DFT results

NbWS3Te (space group P3m1), 2 + 2 superlattice
functional: rev-vdW-DF2
density: 6.846 g/cm³
mean distance to the nearest neighbour: 2.504 Å
lattice constant a: 3.321 Å
lattice constant c: 25.41 Å
mean distance from W to its 6 nearest neighbours: 2.513 Å
mean distance from Nb to its 6 nearest neighbours: 2.551 Å

Co3Si2 (space group P-6m2)
functional: DFT-PBEsol
formation energy: -0.42 eV/atom

Ga2SbAs (space group P-4m2), 3/3 SL
functional: DFT-PBEsol
calculated band gap: 0.00 eV
measured: GaAs0.5Sb0.5 (alloy, F-43m): band gap = 0.81 eV

LaPt2GeSi (space group P4/nmm)
functional: MS2
remark: doubtful: it includes the strain energy of another functional's geometry
formation energy: -1.00 eV/atom

MoTe2, 2D sheet, double layer, interlayer rotation 180°, Te–Te eclipsed across the interface
functional: DFT-PBE
calculated band gap: 1.11 eV

Ti4CoNiCu2 (space group P4mm), 1/1 SL
functional: PET-OMat-S (machine-learned potential)
formation energy: -0.20 eV/atom

Ag2AlGaTe4 (space group P3m1), 2 + 2 superlattice
functional: LAK
density of states within about 0.4 eV of the Fermi level: 0.201 states/eV per atom

TiS2, 2D sheet
functional: DFT-r2SCAN
remark: doubtful: it includes the strain energy of another functional's geometry
formation energy: -1.51 eV/atom

CdHgZn2Se2Te2 (space group Pc), 2/2 SL
functional: PET-OMat-S (machine-learned potential)
volume: 29.9 Å³/atom

CsRbCu2S4 (space group Amm2), 1/1 SL
functional: DFT-PBEsol
volume: 32.7 Å³/atom

TiCrN2 (space group P4/mmm), 1/1 SL
functional: DFT-PBE
magnetic moment: 0.60 μB/atom

HfTiN2 (space group P-6m2)
functional: PW91
density of states within about 0.4 eV of the Fermi level: 0.262 states/eV per atom

HfTiTa2Nb2C6 (space group P3m1), 2/2 SL
functional: revPBE
density of states within about 0.4 eV of the Fermi level: 0.300 states/eV per atom

Ag2Li4BiSb (space group P4/nmm), 2/2 SL
functional: DFT-PBEsol
remark: doubtful: the cells may differ in a second way, such as a distortion that only some of them made, so their differences needn't come from the stated change
formation energy: -0.40 eV/atom

InGaSeTe, 2D sheet, bilayer, one layer rotated by 180°, Te directly above In
functional: PBE+D3(BJ)
calculated smallest direct gap: 1.122 eV

Ta2Ti2Si3Ge (space group Pmmm), 1 + 1 superlattice
functional: DFT-PBEsol
density of states within about 0.4 eV of the Fermi level: 0.508 states/eV per atom

PbFCl-type BaFBr
functional: DFT-PBEsol
volume: 24.4 Å³/atom
measured: volume = 25.20 Å³/atom (diffraction)

RuPtIr2Co2 (space group Pm), 1 + 1 superlattice
functional: SevenNet-l3i5 (machine-learned potential)
formation energy: 0.03 eV/atom

Mg2TeSe (space group P4/nmm), 4/4 SL
functional: DFT-PBE
density: 4.435 g/cm³
mean distance to the nearest neighbour: 2.762 Å
lattice constant a: 4.084 Å
lattice constant c: 22.92 Å
mean distance from Se to its 6 nearest neighbours: 2.822 Å
mean distance from Te to its 6 nearest neighbours: 2.941 Å

SnSeTe, 2D sheet, double layer, interlayer rotation 180°, Te–Te eclipsed across the interface
functional: PBE+D3(BJ)
remark: doubtful
work function: 5.34 eV

BiSbTe3, 2D sheet, bilayer, one layer rotated by 180°, Te directly above Sb
functional: DFT-HSE06
calculated band gap: 0.77 eV

NaTi2O3 (space group P-3m1)
functional: revPBE
remark: doubtful: it includes the strain energy of another functional's geometry
formation energy: -2.27 eV/atom

ScSbSe2Te, 2D sheet, bilayer, one layer rotated by 180°, Te directly above Se
functional: LDA+SOC
remark: doubtful
work function: 4.25 eV

IrO2, 2D sheet, 2L, parallel orientation, O eclipsing O
functional: r²SCAN+D3(BJ)
work function: 6.71 eV